Simulation summary

1. AlSb, (110)-oriented surface, 6.6 Å thick: PBE valence band maximum below the vacuum level 4.89 eV; vs measured: ionisation energy = 5.22 eV ((110) face)
2. MnPtSeS3, sheet: LDA (remark: doubtful: it includes the strain energy of another functional's geometry) formation energy per atom -0.39 eV per atom
3. GaAlSc₄N₆ [C2/m], (010)-oriented surface, 9.2 Å thick: PBE (remark: doubtful: it includes the strain energy of another functional's geometry) surface energy 2.42 J/m^2
4. MoTaGe₂Si₂ [C2/m], (100)-oriented surface, 8.1 Å thick: PBEsol surface energy 1.90 J/m^2
5. L12 Fe3Pt [Pm-3m], (111) surface, 4.2 Å film: PBEsol vacuum work function 4.90 eV
6. Ga₂YN₃ [P3m1], aluminum replacing gallium (Al_Ga) (site 2 of 2), on 1 of 8 sublattice sites: PBEsol+U calculated largest E_g near the Fermi energy 1.376 eV, calculated HOMO-LUMO energy gap ΔE_HL 1.376 eV
7. Mo: RPBE DOS within ~0.4 eV of E_F 0.629 states/eV per atom
8. α-cristobalite SiO2 [P43212], (100) surface, 12.6 Å film: non-SCC DFTB (tight binding) surface energy 1.11 J/m^2; vs measured: SiO2 (amorphous): mean surface energy = 0.26 J/m² (296 K, total surface energy, anhydrous, heat of solution)
9. beta-LiAl [Fd-3m], neutral Al vacancy, 32-atom cell: LDA DOS within ~0.4 eV of E_F 0.191 states/eV per atom
10. In5GaN6 [Pmm2], O substituting for N (site 2 of 4), 1 in 12: PBE unit-cell edge length a 3.512 Å, unit-cell parameter b 10.60 Å, unit cell dimension c 4.975 Å, average of the 4 shortest interatomic distances from the doping site 2.235 Å, relative change in volume per atom 0.840 %
11. HfSn3S5Se2Te [P1]: PET-MAD-S 1.6 (machine-learned potential) Hill shear modulus 22.91 GPa, E_Hill 58.01 GPa, largest normal-mode wavenumber at the simulation cell's Brillouin-zone center 315.6 cm^-1, mixing enthalpy with respect to Cm Sn₄S₅Se₂Te and Cm Hf₄S₅Se₂Te 22.27 meV atom⁻¹
12. monoclinic ZrO2 [P21/c], (010) surface, 10.5 Å film: PBE valence band maximum below the vacuum level 3.65 eV